DFT results

Q: What does r²SCAN give for PbPoO3 (P2_1/c)?
A: The calculated density is 8.97 g/cm3, the signed distance to the hull of all other phases (positive above) is 38 meV per atom and the cohesive energy (E_coh) is 3.82 eV per atom.

Task: estimate the r2SCAN+rVV10 result for HfO2 (P-3m1).
Answer: V/N 13.7 Å³ per atom
Experiment gives HfO2 (P21/c) a volume of 11.53 Å³/atom (diffraction).

Q: What does r2SCAN+rVV10 give for the (10-14) surface of magnesite (MgCO3) (R-3c)?
A: The ionisation energy is 7.11 eV.

Task: estimate the r2SCAN+rVV10 result for RbKCuVSe4 (C2).
Answer: magnetic moment 0.00 μ_B/atom

Task: estimate the r2SCAN+U result for Ti5O6 (Cc).
Answer: V/N 10.7 Å³ per atom

Q: What does r2SCAN+D4 give for Bi2NbO5Cl (P-1)?
A: The heat of formation is -2.04 eV per atom.

Task: estimate the HSE06 result for MnAl2GeN4 (Pmn2_1).
Answer: calculated minimum vertical gap between the valence and conduction bands 3.69 eV and calculated E_gap with SO coupling 3.69 eV

Task: estimate the r2SCAN+rVV10 result for Ca2LaRu2O7 (Cmc2_1).
Answer: V/N 12.5 Å³ per atom

Task: estimate the r²SCAN result for Yb4Ta6C9 (P2/m).
Answer: largest atomic magnetic moment 0.47 μ_B, magnetisation μ_0M 0.00 T, Fermi-level spin polarization magnitude 0.00 % and energy gain of the FM state over the most stable alternative spin configuration -5 meV per magnetic atom

Q: What does r2SCAN+rVV10 give for Ba4Ga6As12Te (I-43m)?
A: The heat of formation is -0.61 eV per atom.

Task: estimate the r2SCAN+rVV10 result for the (210) facet of Zr14NbAg2Hg2Sn (P4_2/m).
Answer: γ_surf 2.12 J/m²

Q: What does r2SCANh give for tetragonal CaTiO3 (I4/mcm)?
A: The calculated E_gap is 3.59 eV.
As measured, CaTiO3 (Pnma) has a band gap of 3.5 eV (approximate value).